Crystal  Space group  System  Method  Result  measured
RuMn2V3  P4/mmm  spin-unpolarized  r2SCAN meta-GGA  formation energy -0.21 eV per atom  -
LaSbOSe2  P4/nmm  -  HSE06 hybrid DFT  calculated least direct gap 0.17 eV; calculated band gap with spin-orbit coupling 0.00 eV  band gap = 1.0 eV (powder, diffuse reflectance)